Calculated properties

Compound & Space group & Case & expt. & Method & Remark & Result \\
\hline
GaSc$_3$N$_4$ & No. 65 & on the lattice of Sc3InN4 & - & HSE06 hybrid DFT & - & computed smallest direct gap 1.671 eV \\
KHI$_2$ & No. 166 & - & - & DD-r2SCANH & - & computed smallest direct gap 6.423 eV \\
GaBNP & No. 26 & -1.2% uniaxial strain along [100] & - & PBEsol+D3 & - & computed smallest direct gap 0.564 eV \\
Rb4KH5 & R-3m & -3% biaxial strain in the (0001) plane, other dimensions held & - & DFT-LDA & - & computed smallest direct gap 2.431 eV \\
Ga$_2$In$_3$As$_5$ & No. 160 & +1.5% biaxial strain in the (0001) plane & - & DFT (PBEsol) & doubtful: the gap is so narrow that the bands may be crossed or inverted & computed smallest direct gap 0.037 eV \\
tungsten thiotetrachloride & No. 2 & at 1.5 GPa & - & rVV10 & - & computed smallest direct gap 1.549 eV \\
RbKTl2In4Te4 & C2/m & on the lattice of RbKTl2Au4Te4 & - & HISS & - & computed smallest direct gap 0.547 eV \\
PtTiSi & No. 216 & at 6 GPa & - & HSE06 hybrid DFT & - & computed smallest direct gap 2.713 eV \\
SnBr2 & C2/m & at 2 GPa & SnBr2 (Pnma) at ambient pressure: band gap = 3.4 eV & HSE06 hybrid DFT & - & computed smallest direct gap 2.513 eV \\
SrTiNb2O8 & C2/m & - & - & HSE06 hybrid DFT & - & computed smallest direct gap 4.557 eV \\
potassium hexafluoroarsenate & No. 148 & -1.5% uniaxial strain along [0001] & - & DFT-LDA & - & computed smallest direct gap 4.779 eV \\
BaLiAs & No. 194 & - & - & GW (G₀W₀@HSE06) & - & computed smallest direct gap 1.824 eV \\
Mg$_2$BaN$_2$ & No. 164 & at 9 GPa & - & HSE06 hybrid DFT & - & computed smallest direct gap 2.186 eV \\
hafnium monosulfide & No. 109 & - & - & HSE06 hybrid DFT & - & computed smallest direct gap 0.431 eV \\
CdLiKTe$_2$ & No. 119 & - & - & N12-SX & - & computed smallest direct gap 2.256 eV \\
AuRb$_2$Cl & No. 63 & +1.2% uniaxial strain along [010] & - & HSE06 hybrid DFT & - & computed smallest direct gap 0.736 eV; energy relative to the unstrained cell 0.347 meV/atom; uniaxial stress, positive in tension 0.236 GPa \\
BaCa2As2 & P-3m1 & - & - & ωB97X & - & computed smallest direct gap 6.516 eV \\
CdCaOS & No. 186 & - & - & SG4 & - & computed smallest direct gap 1.714 eV \\
SnTiS$_2$Se$_2$ & No. 44 & on the lattice of ZrSnS2Se2 & - & HSE06 hybrid DFT & - & computed smallest direct gap 0.663 eV \\
zinc blende aluminum nitride & - & +1.5% uniaxial strain along [111] & AlN (F-43m): smallest direct gap = 5.93 eV (film, spectroscopic ellipsometry) & r2SCAN meta-GGA & - & computed smallest direct gap 4.738 eV \\
SnYCsCl$_6$ & No. 149 & -1.5% biaxial strain in the (0001) plane & - & HSE06 hybrid DFT & - & computed smallest direct gap 4.949 eV \\
Al$_3$ScN$_4$ & No. 38 & at 5 GPa & - & ωB97X & - & computed smallest direct gap 9.464 eV \\
ZrHgAg$_2$S$_2$TeSe & No. 1 & - & - & HSE06 hybrid DFT & - & computed smallest direct gap 1.382 eV; hole mass (harmonic mean over directions) 0.729 m_e \\
ZrGeO4 & I41/a & +1.5% biaxial strain in the (001) plane & - & DSH & - & computed smallest direct gap 6.919 eV \\
B1 scandium nitride & - & +4.5% uniaxial strain along [111] & unstrained ScN (rock-salt, Fm-3m): smallest direct gap = 2.1 eV & HSE06 hybrid DFT & - & computed smallest direct gap 1.867 eV; energy relative to the unstrained cell 30.93 meV/atom; uniaxial stress, positive in tension 19.56 GPa \\
CaGeF6 & R-3m & - & - & r2SCAN meta-GGA & - & computed smallest direct gap 6.687 eV \\
BiCdLiF$_6$ & No. 143 & - & - & DFT (PBEsol) & - & computed smallest direct gap 4.835 eV \\
ZnMg$_3$O$_4$ & No. 47 & at 16 GPa & - & SCAN+rVV10 & - & computed smallest direct gap 4.925 eV \\
Al$_6$Ru$_3$Ti$_2$Hf & No. 44 & - & - & vdW-DF3-opt1 & - & computed smallest direct gap 0.280 eV \\
Mg$_2$RaSeS$_2$ & No. 71 & - & - & DFT (PBEsol) & - & computed smallest direct gap 2.044 eV \\
post-perovskite magnesium metagermanate & - & - & MgGeO3 (Pbca): optical gap = 5.68 eV (polycrystal, 295 K, diffuse reflectance) & HSE06 hybrid DFT & - & computed smallest direct gap 4.754 eV \\
ZnMgTe$_2$ & No. 26 & +2.4% biaxial strain in the (100) plane & - & vdW-DF-C09 & - & computed smallest direct gap 1.467 eV \\